DFT results

We ran r2SCAN on Cd2OSe (Pnma) and found that its atomic volume is 20.3 Å³/atom.
We ran PET-OMat-S+D3(BJ) (machine-learned potential) on Pb3Hg3SeTe5 (Pmm2, orthorhombic) and found that its atomic volume is 39.9 Å³/atom.
We ran HSE06 on the chromium tin oxide CrSnO2 (P63/mmc, hexagonal) and found that its atomic volume is 13.2 Å³/atom.
When the indium scandium nitride In5ScN6 (P31m, trigonal) is calculated with HSE06, the atomic volume is 15.3 Å³/atom.
We ran HSE06 on W3NbSi2C6 (P3m1, trigonal) and found that its atomic volume is 12.0 Å³/atom.
We ran LDA on Mn2FeAl (P4/mmm) and found that its atomic volume is 11.0 Å³/atom.
We ran r2SCAN on the thallium lead iodide Tl2PbI4 (C2/m, monoclinic) and found that its atomic volume is 43.5 Å³/atom.
When intermetallic Ta3Ru (P4/mmm, tetragonal) is calculated with HSE12s+SOC, the atomic volume is 16.7 Å³/atom.
When NaLaSe2 (R-3m) is calculated with r²SCAN+D3(BJ), the atomic volume is 27.9 Å³/atom.
When SrCO3 (R3m, rhombohedral) is calculated with MACE-MPA-0 (machine-learned potential), the atomic volume is 13.7 Å³/atom. In experiments on SrCO3 (Pnma), the volume is 12.76 Å³/atom (diffraction).
We ran r2SCAN on intermetallic SrCaCd (P4/nmm, tetragonal) and found that its atomic volume is 37.6 Å³/atom.
We ran MACE-MPA-0 (machine-learned potential) on TaNb3As4O4 (Cm) and found that its atomic volume is 20.9 Å³/atom.
We ran PBEsol+D3(BJ) on tetragonal SiS2 (I-42d) and found that its atomic volume is 20.3 Å³/atom. When it is measured, the volume is 21.34 Å³/atom (diffraction).
We ran r2SCAN on Sc2Co (I4/mcm) and found that its atomic volume is 18.5 Å³/atom. In the lab, Sc2Co (I4/mcm) shows a volume of 19.04 Å³/atom (diffraction).
When intermetallic TaMo5 (Cmmm, orthorhombic) (at 10 GPa) is calculated with HSE06, the atomic volume is 15.2 Å³/atom.
When intermetallic CrPt2Pd (P4/mmm, tetragonal) is calculated with HSE06, the atomic volume is 14.9 Å³/atom.